Simulation summary

Calculations on θ-Al$_{2}$O$_{3}$ (C2/m) (+1% uniaxial strain along [001]) with mBJ yield a computed direct band gap of 6.790 eV. Experiment gives unstrained Al2O3 (R-3c) a band gap of 8.8 eV.
With r2SCAN, we obtain for Pb$_{2}$CGe (P$\bar{6}$m2) (remark: doubtful) a Fermi-surface average of v$_{F}$ of 4.674 10⁵ m/s.
With PBEsol, we obtain for Ti$_{2}$CN (R$\bar{3}$m) a density of electronic states g(E) within roughly 0.2 eV on either side of the Fermi level of 0.310 states/eV per atom and a Fermi-surface average of v$_{F}$ of 6.313 10⁵ m/s.
Calculations on YAlO$_{3}$ (R32) with HSE06@PBE yield a computed direct band gap of 6.165 eV.
Calculations on Al3NP2 (P3m1) with WC (remark: doubtful: it includes the strain energy of another functional's geometry) yield a formation enthalpy of -0.60 eV atom⁻¹.
With PBEsol, we obtain for Ga3AlN4 (P3m1) an atomic volume of 11.1 Å³ per atom.
Calculations on Ge$_{3}$HfO$_{8}$ (Immm) with PBEsol yield an effective mass of electrons of 0.27 m₀.
Calculations on Cs3CuF5 (P4/mbm) with PBE yield a maximum local spin moment of 0.665 Bohr magnetons.
Calculations on ScAlP$_{2}$ (P3m1) with PBEsol yield a unit cell dimension a of 4.001 Å, a c of 6.616 Å, a calculated density of 2.423 g/cm3 and a mean nearest-neighbor separation of 2.412 Å.
Calculations on Hg3S2Se (Cc) with PBEsol yield a formation enthalpy of -0.20 eV atom⁻¹.
Calculations on WMoS3Te (P3m1) (+2.25% shear strain between [1-100] and [0001]) with GW (G0W0@PBE) yield a computed direct band gap of 1.645 eV.
Calculations on HgZn3S4 (P3m1) (+1.5% biaxial strain in the (0001) plane, other dimensions held) with PW91 yield an effective mass of electrons of 0.11 m₀.
With WC, we obtain for marcasite-type RuAs2 (Pnnm) (+1.5% uniaxial strain along [010]) a lowest zone-center optical phonon frequency (negative if imaginary) of 124.0 cm^-1.
With rev-vdW-DF2, we obtain for MnNiSe2 (R3m) a magnetization M of 0.80 μB/atom.
Calculations on K$_{3}$BiCl$_{6}$ (Fm$\bar{3}$m) with rSCAN yield a computed direct band gap of 4.423 eV.
Calculations on Li$_{2}$BaI$_{4}$ (P$\bar{4}$2m) with PBEsol (remark: without LO-TO splitting) yield a maximum zone-center phonon frequency (no LO-TO splitting) of 313 cm^-1.
With PBEsol, we obtain for HfZr$_{2}$O$_{6}$ (I4/mmm) (at 1.5 GPa) a computed band gap of 3.29 eV.
Calculations on TiTaC2 (R-3m) (+1.6% uniaxial strain along [1-100], other dimensions held) with PBEsol yield a density of electronic states g(E) within roughly 0.2 eV on either side of the Fermi level of 0.299 states/eV per atom, an E$_{strain}$ of 4.588 meV/atom and an axial stress under uniaxial loading (tensile positive) of 8.834 GPa.
With WC, we obtain for Cs$_{4}$BiTaCl$_{12}$ (R$\bar{3}$m) (remark: doubtful) an effective mass of electrons of 2.79 m₀.
With r2SCAN, we obtain for an atomically thin sheet of Hf$_{2}$ZrS$_{2}$Se$_{4}$ (+1.5% uniaxial strain in its plane, at right angles to a shortest lattice vector) a unit cell dimension a of 6.464 Å, a cell length b of 11.40 Å, a mean nearest-neighbor separation of 2.608 Å, a vertical height h between the lowest and highest atoms of 3.134 Å, a minimum first-shell distance around S of 2.542 Å and a first-shell S bond distance (max.) of 2.579 Å.
Calculations on ScCuS2 (P3m1) (-2.4% uniaxial strain along [0001]) with PBEsol0 yield a computed direct band gap of 3.322 eV. When unstrained ScCuS2 (P3m1) is measured, the smallest direct gap is 2.3 eV (optical absorption).
With PET-OMAD-S+D3(BJ) (machine-learned potential), we obtain for WMo$_{3}$S$_{8}$ (P$\bar{6}$m2) (-1.5% uniaxial strain along [11-20]) an atomic volume of 16.2 Å³ per atom.
With PBEsol, we obtain for 2H-SiC (P6$_{3}$mc) (+2.25% shear strain between [1-100] and [0001]) a mean nearest-neighbor separation of 1.879 Å, a minimum first-shell distance around Si of 1.878 Å and a first-shell Si bond distance (max.) of 1.898 Å.
With HSE06@PBE, we obtain for CuPt-ordered InGaP$_{2}$ a computed direct band gap of 1.478 eV. When InGaP2 (R3m) is measured, the band gap is 1.8 eV (spontaneously ordered sample, approximate value).